Ti3ZnC2 MAX phase was studied in r²SCAN, where its volume equals 12.6 Å³/atom. KN2(NH2) in Cmme was studied in r²SCAN, where its volume equals 17.9 Å³/atom. K2BaSrAs2 in Pmc2_1 was studied in r2SCAN+rVV10, where its volume equals 34.8 Å³/atom. CuMn2O4 in Imma was studied in r2SCAN+U, where its volume equals 10.5 Å³/atom. As measured, CuMn2O4 (Fd-3m) has a volume of 10.25 Å³/atom (diffraction).